compound & symmetry & observed & theory & shear modulus [GPa] & Young's modulus [GPa] \\
\hline
strontium ferrate(VI) (SrFeO$_4$) & I4$_1$/a & - & DFT-r2SCAN & 28 & 74 \\
RhVB$_3$ & Cmcm & - & DFT-r2SCAN & 173 & 436 \\
NiTa$_4$C$_4$ & I4/m & - & DFT-PBEsol & 122 & 313 \\
InRbSb$_4$ & C2 & - & r2SCAN+rVV10 & 11 & 26 \\
BeTiSi & Imma & - & DFT-r2SCAN & 146 & 335 \\
PtBe$_5$Te$_6$ & P4$_2$/mmc & - & DFT-r2SCAN & 32 & 82 \\
wurtzite InSb & P63mc & InSb (F-43m): shear modulus 22.1 GPa (isotropic average of measured elastic constants); InSb (zincblende, F-43m): Young's modulus 61.9 GPa (isotropic polycrystal average) & r2SCAN+rVV10 & 22 & 57 \\
Cr$_4$MnCoO$_8$ & F$\bar{4}$3m & - & r2SCAN+U & 76 & 201 \\
CdCl2-type magnesium chloride & - & - & r2SCAN+rVV10 & 14 & 35 \\
VTiSrTl$_5$S$_8$ & P2$_1$2$_1$2 & - & r2SCAN+rVV10 & 9 & 25 \\
CaMgSn3O8 & P63mc & - & DFT-r2SCAN & 53 & 138 \\
BeScAsS & P3m1 & - & r2SCAN+rVV10 & 59 & 145 \\
CuZrHf & C2/m & - & DFT-r2SCAN & 49 & 129 \\
SnSi2N2 & Cmc21 & - & DFT-r2SCAN & 75 & 180 \\
GaBiGe$_2$Te$_6$ & R3 & - & r2SCAN+rVV10 & 15 & 38 \\
orpiment (arsenic(III) sulfide) & - & As2S3 (amorphous): shear modulus 6 GPa, Young's modulus 15.85 GPa (298 K) & r2SCAN+rVV10 & 14 & 34 \\